At the r²SCAN+rVV10 level, CdMg3STe3 [Pmm2] shows an electron band mass of 0.21 mₑ.
At the RPBE level, Mn2ZrTiO6 [R3] ((0001) biaxial strain, ε_∥ = +3.6%, ε_⊥ = 0) (remark: not the ground state) shows a maximum local spin moment of 4.390 Bohr magnetons.
At the DFT (PBE) level, La2WS6 [R-3] (remark: doubtful) shows a mean density of states in a window of roughly ±0.2 eV centred on E_F of 0.142 states/eV per atom.
In the lab, NaTaO3 (Pnma) shows a volume of 11.74 Å³/atom (diffraction). At the r2SCAN meta-GGA level, NaTaO3 [Amm2] shows a volume of 12.3 Å^3/atom.
According to DFT (PBE), Na2TaNbO6 [P4mm] (remark: doubtful) has an electron band mass of 0.43 mₑ.
At the r²SCAN+rVV10 level, ordered AlP0.25As0.75 [Pc] shows a ΔH_f of -0.63 eV per atom.
At the DFT (PBEsol) level, In3Sn2 [Fmmm] (+0.8% biaxial strain in the (001) plane) shows an a of 4.415 Å, a b-axis length of 4.818 Å, a c of 24.52 Å, a density of 7.410 g/cc, a mean distance to the closest neighbouring atom of 3.268 Å and a min. Sn–1NN distance of 3.268 Å.
According to DFT (PBE), HfRuN2 [P-6m2] has a lowest optical phonon frequency at Γ (imaginary shown as negative) of -431.9 cm-1.
According to MACE-MPA-0 (machine-learned potential), ordered Al0.4Sc0.6N [C2/m] has a G_Hill of 145.8 GPa and an aggregate Young's modulus Y (VRH) of 358.2 GPa.
According to r²SCAN+D3(BJ), ordered Sb2Se0.5Te2.5 [P1] (-1% (010) biaxial strain) has an a of 4.195 Å, a b-axis length of 7.383 Å, a c of 10.41 Å, a density of 6.370 g/cc, a mean distance to the closest neighbouring atom of 2.954 Å and a min. Se–1NN distance of 2.780 Å.
At the PBE+D3(BJ) level, NbWS3Te [Pmm2] (+2.4% strain along the [001] axis, no transverse cell relaxation) shows a mean distance to the closest neighbouring atom of 2.477 Å, a min. Te–1NN distance of 2.724 Å and a maximum first-shell bond length around tellurium of 2.791 Å.
At the PET-MAD-S 1.6 (machine-learned potential) level, tetragonal tin monophosphide (-3% (001) biaxial strain) shows a strain energy per atom of 26.93 meV per atom and a mean in-plane stress σ_∥ (positive = tensile) of -6.845 GPa.
According to DFT (PBE), Mn7FeNi8 [Fmmm] has a polycrystalline P-wave velocity of 5.264 km/s, a transverse elastic wave velocity in the polycrystal of 2.452 km/s and a Θ_D (elastic) of 355.7 K.
According to DFT (PBE), CdZnPt2F12 [P-1] (-3% biaxial strain in the (001) plane) has a calculated electronic band gap of 2.02 eV.
At the HSE06 hybrid DFT level, a 2D slab of HfSnS2Se2 (ΔL/L_0 = +2% along the in-plane direction orthogonal to a shortest lattice vector, other dimensions clamped) (remark: doubtful) shows a conduction band minimum below the vacuum level of 6.12 eV.
At the DFT (PBEsol) level, cubic perovskite SrNbO3 [Pm-3m] (+2.4% strain along the [111] axis, no transverse cell relaxation) (remark: doubtful) shows a mean density of states in a window of roughly ±0.2 eV centred on E_F of 0.244 states/eV per atom.